VGaO₂ [No. 166], (112̄0) surface, 8.3 Å film
functional: DFT (r2SCAN)
surface formation energy: 0.93 J m-2

YbFe₄Ge₂ [No. 136]
functional: PET-OMat-S (machine-learned potential)
average volume per atom: 13.8 Å3/atom
experiment: volume 14.47 Å³/atom (diffraction)

MgZrNi₂Bi₂ [No. 122], (110) surface, 4.4 Å film
functional: hybrid DFT (HSE06)
calculated smallest direct gap: 0.730 eV

VRhAs [No. 62], (100) surface, 9.1 Å film
functional: PET-OMat-S (machine-learned potential)
surface formation energy: 1.50 J m-2

orthorhombic BaCu₂Se₂, (010) surface, 8.3 Å film
functional: HISS
remark: doubtful: it includes the strain energy of another functional's geometry
surface formation energy: 0.54 J m-2

MgV₂O₆ [No. 15], copper substituting for magnesium, 1 in 4
functional: PBEsol+U
net spin magnetic moment per cell: 1 μ_B
maximum local spin moment: 0.692 μ_B

Ta2MoN3 [P-6m2]
functional: HISS
calculated VBM–CBM gap: 0.00 eV

Sr₂TaNO₃ [No. 63]
functional: DFT-PBEsol
remark: doubtful
average electronic part of the relative permittivity: 5.770
orientationally averaged refractive index in the long-wavelength limit: 2.402